Simulation summary

According to PBEsol, Rh2AuAg (P2/m) has a formation energy from the elements of 0.21 eV/atom.

According to RPBE, K$_4$P$_3$Br$_3$ (Cm, monoclinic) has a calculated E$_g$ of 1.94 eV.

According to PET-MAD-S 1.6 (machine-learned potential), GaAl$_2$BAs$_4$ (Cm, monoclinic) has a mean atomic volume of 20.8 Å^3/atom.

At the r²SCAN+SOC level, HfPtSi$_4$ (Amm2, orthorhombic) (at 4 GPa) shows a calculated E$_g$ of 0.00 eV.

According to r²SCAN+rVV10, a free-standing 2D crystal of VGe$_2$As (under an in-plane biaxial strain of -0.5%) has a calculated E$_g$ of 0.00 eV.

At the PBE level, PbAs$_2$S$_4$ (Pnma, orthorhombic) ([001] axis strained by -2.25%, remaining dimensions unchanged) shows a calculated minimum direct band gap of 0.915 eV.

According to WC, Ti$_3$Mn$_3$InSb (Amm2, orthorhombic) (remark: doubtful) has a density of electronic states g(E) within roughly 0.2 eV on either side of the Fermi level of 0.858 states/eV per atom, a spin polarization near E$_F$ of -14.98 % and a largest on-site spin moment of 2.373 μB.

At the AM05 level, Zr$_3$O (R-3c, rhombohedral) shows a density of electronic states g(E) within roughly 0.2 eV on either side of the Fermi level of 0.439 states/eV per atom.

At the PBEsol level, Heusler MnNi$_2$Ge (Fm-3m, cubic) (+3% strain applied along the [001] axis) shows a density of electronic states g(E) within roughly 0.2 eV on either side of the Fermi level of 0.665 states/eV per atom, an average electron speed at the Fermi level of 3.964 10⁵ m/s, a spin polarization near E$_F$ of -25.61 %, a largest on-site spin moment of 3.240 μB, an E(ε) − E(0) of -0.244 meV atom⁻¹ and a longitudinal stress in uniaxial tension (+) or compression (−) of -0.228 GPa.

According to LDA (VWN), TiTaSiGe (Pmmm, orthorhombic) (-2% (010) biaxial strain) has a density of electronic states g(E) within roughly 0.2 eV on either side of the Fermi level of 0.459 states/eV per atom.

According to MACE-MPA-0 (machine-learned potential), rhombohedral LaGaO3 (R-3c) has a mean atomic volume of 12.1 Å^3/atom. In the lab, it shows a volume of 11.91 Å³/atom (diffraction).

At the bond-order (force field) level, zinc-blende GaAs (F-43m) (-0.8% uniaxial strain along [110]) (remark: without LO-TO splitting) shows a highest-frequency Γ mode without LO–TO splitting of 307 cm-1. As measured, unstrained GaAs (F-43m) has a highest zone-centre phonon of 268.2 cm⁻¹ (far-infrared ellipsometry).

According to MACE-MPA-0 (machine-learned potential), K$_2$TaAsO$_6$ (Fm-3m, cubic) has a mean atomic volume of 11.9 Å^3/atom.

According to MS2, rocksalt ScN has a calculated E$_g$ of 0.30 eV. Experiment gives it a band gap of 0.9 eV.

According to PBE, a free-standing 2D crystal of HfS$_2$ (+2% uniaxial strain along the shortest lattice vector, other dimensions fixed) has a valence band maximum below the vacuum level of 6.44 eV.

According to MACE-MPA-0+D3(BJ) (machine-learned potential), Ga6Al2NP7 (Pm) (+1.6% biaxial strain in the (100) plane) has a mean atomic volume of 19.3 Å^3/atom.

According to WC, TaNbN$_2$ (P-6m2, hexagonal) (+2% strain applied along the [0001] axis) has a density of electronic states g(E) within roughly 0.2 eV on either side of the Fermi level of 0.056 states/eV per atom.

At the PET-OMat-S (machine-learned potential) level, WMoO$_6$ (P4mm, tetragonal) shows a lowest ω$_{opt}$(Γ) (< 0 if imaginary) of -129.7 cm-1.

At the PBE level, quartz-type GeO$_2$ shows a formation energy from the elements of -1.56 eV/atom. In experiments on it, the formation enthalpy is -132.6 kcal/mol (hexagonal).

At the PBE level, Be$_{10}$ZnCdO$_{12}$ (P1, triclinic) (+2% (010) biaxial strain) shows a mean atomic volume of 8.3 Å^3/atom.

At the PBE level, DyVB$_4$ (Pbam, orthorhombic) shows a mean atomic volume of 10.0 Å^3/atom.

At the r2SCAN level, HfTi3Si4 (P21/m) (P21/m order with 40% unlike pairs) shows a density ρ of 5.880 g/cm³, an average distance from each atom to its closest neighbor of 2.497 angstrom, a unit cell dimension a of 6.612 angstrom, a b lattice parameter of 3.667 angstrom, a lattice constant c of 10.12 angstrom and a conventional-cell β of 90.52 °.

At the PBEsol level, a sheet of SnS2 shows a directionally averaged hole effective mass (harmonic mean) of 0.447 mₑ.

At the rev-vdW-DF2 level, Si$_6$C$_5$Ge (P3m1, trigonal) shows a formation energy from the elements of -0.07 eV/atom.

According to MACE-MPA-0 (machine-learned potential), CsAgO (I4/mmm) (started as I4/m) has a mean atomic volume of 28.2 Å^3/atom. In the lab, it shows a volume of 26.96 Å³/atom (diffraction).

According to PBEsol, InBeN (Cmce, orthorhombic) has a longest Be–X distance (X = first-shell neighbor) of 1.686 angstrom.

At the PBEsol level, HfZrO$_4$ (Pc, monoclinic) (-1.5% (001) biaxial strain) shows a mean atomic volume of 10.9 Å^3/atom.

At the PBEsol level, beta-NiZn (Pm-3m) shows a density of electronic states g(E) within roughly 0.2 eV on either side of the Fermi level of 0.581 states/eV per atom and an average electron speed at the Fermi level of 4.800 10⁵ m/s.

At the vdW-DF-cx level, InGa$_2$SbBi$_2$ (P3m1, trigonal) (+0.75% (0001) biaxial strain) shows a calculated E$_g$ of 0.00 eV.

According to r2SCAN, SnSiO4 (P21) (+2.4% uniaxial strain along [100]) has a mean atomic volume of 14.8 Å^3/atom.

At the PBE level, Rb$_2$S$_3$ (Cmc2$_1$, orthorhombic) (using the Cs$_2$S$_3$ cell parameters) (remark: without LO-TO splitting) shows a highest-frequency Γ mode without LO–TO splitting of 446 cm-1.

According to PBEsol, RuHfSr$_2$O$_6$ (C2/m) has a formation energy from the elements of -2.69 eV/atom.